Computed values

With HSE12s, we obtain for Au2PdSn (space group I-4m2, #119) a density of states within about 0.2 eV of the Fermi energy of 0.328 states/eV per atom and a mean Fermi velocity ⟨vF⟩ of 10.30 10⁵ m/s.

Calculations on Ge_B in AlBN2 (space group P3m1, #156) (substituted fraction x = 1/9) with r2SCAN yield a total spin magnetic moment of the cell of 0.999 Bohr magnetons and a largest atomic spin magnetic moment of 0.195 Bohr magnetons.

With GAM, we obtain for Zr2IrCo (space group R-3m, #166) a density of states within about 0.4 eV of the Fermi energy of 0.663 states/eV per atom and a largest atomic spin magnetic moment of 1.510 Bohr magnetons.

With BEEF-vdW, we obtain for ScCo4Sb2 (space group P4_2/mnm, #136) a density of states within about 0.4 eV of the Fermi energy of 1.178 states/eV per atom, a spin polarisation of the electronic states near the Fermi level of -48.24 % and a largest atomic spin magnetic moment of 1.154 Bohr magnetons.

With mBJ, we obtain for Zn2SnGeN4 (space group Pmn2_1, #31) a median ħω of optical transitions of 8.098 eV.

Calculations on the (100) face of gamma-tellurium(IV) oxide (d_slab = 6.4 Å) with HSE06 yield an ionization energy of 7.24 eV.

Calculations on MgSb2 (space group Cmce, #64) with revTPSS (remark: doubtful) yield a density of states within about 0.4 eV of the Fermi energy of 0.188 states/eV per atom.

Calculations on the (10-10) face of La2AsTe (space group R-3m, #166) (d_slab = 11.4 Å) with r2SCAN+SOC yield a work function φ of 3.30 eV.

Calculations on the (001) face of antiferroelectric potassium cyanide (d_slab = 10.5 Å) with r2SCAN yield an ionization energy of 6.67 eV.

With PBEsol+U, we obtain for Mo_Sn in strontium tin oxide (SrSnO3) (space group Imma, #74) (substituted fraction x = 1/8) a total spin magnetic moment of the cell of 2 Bohr magnetons.

Calculations on P_Se (site 1 of 2) in Mg3Se2Te (space group Cc, #9) (substituted fraction x = 1/16) with HSE06 yield a calculated maximum gap around the Fermi energy of 1.941 eV, a calculated energy separation between the highest filled and lowest empty states of 1.056 eV, a total spin magnetic moment of the cell of 1 Bohr magnetons and a largest atomic spin magnetic moment of 0.476 Bohr magnetons.

When Y2MnNiO6 (P21/c) is measured, the ordered moment is 3.12 μB (for Mn, 10 K, neutron powder diffraction). With r2SCAN, we obtain for Y2MnNiO6 (space group C2/m) a largest atomic spin magnetic moment of 2.757 Bohr magnetons.

Calculations on Rh_Co in MgCoGe (space group P4/nmm, #129) (substituted fraction x = 1/8) with PBEsol yield a substitution energy of -0.59 eV.

With r2SCAN, we obtain for In_Zn (site 5 of 5) in Mg2Zn5S6Se (space group R3m, #160) (substituted fraction x = 1/15) (remark: doubtful: the moment doesn't fit the electron count, so bands are partly filled on this k-mesh) a total spin magnetic moment of the cell of 0.875 Bohr magnetons and a largest atomic spin magnetic moment of 0.231 Bohr magnetons.

Calculations on the (001) face of titanium(IV) selenide (TiSe2) (space group Fd-3m, #227) (d_slab = 12.6 Å) with HISS yield an electron affinity of 5.48 eV.

With r2SCAN+SOC, we obtain for the (001) face of RhPtPd4 (space group C2/m, #12) (d_slab = 8.4 Å) a work function φ of 5.23 eV.

With EAM (force field), we obtain for the (11-20) face of Fe2Co3Pd3 (space group P3m1, #156) (d_slab = 4.0 Å) a surface energy σ of 1.91 J/m2.

Calculations on As substituting for S (next to 2 Cd and 2 Zn) in CdZn3S4 (space group P-4m2) (25% As) with PBEsol yield a calculated energy separation between the highest filled and lowest empty states of 0.000 eV.

With PBEsol, we obtain for the (100) face of Zr6PtPd (space group I4/mmm, #139) (d_slab = 4.7 Å) (remark: doubtful) a density of states within about 0.2 eV of the Fermi energy of 1.107 states/eV per atom.

With PBEsol, we obtain for the (010) face of Sc6PtSe5 (space group C2/m, #12) (d_slab = 5.7 Å) (remark: doubtful: the gap is so narrow that the bands may be crossed or inverted) a calculated band gap Eg of 0.03 eV.

With PBEsol, we obtain for Hf6CN2 (space group P-31m, #162) a lowest zone-center optical phonon frequency (negative if imaginary) of 110.5 cm-1.

Calculations on BiNbO4 (space group P-1) with TM (remark: doubtful: it includes the strain energy of another functional's geometry) yield a formation enthalpy of -2.23 eV/atom.

With EAM (force field), we obtain for the (100) face of Zr4NiCu (space group I422, #97) (d_slab = 6.5 Å) a surface energy σ of 2.14 J/m2.

Calculations on neutral v_Zn (site 2 of 3) in MgZn3O4 (space group Cc, #9) (32-atom host supercell) with DSH yield a calculated energy separation between the highest filled and lowest empty states of 1.760 eV, a total spin magnetic moment of the cell of 2 Bohr magnetons and a largest atomic spin magnetic moment of 0.783 Bohr magnetons.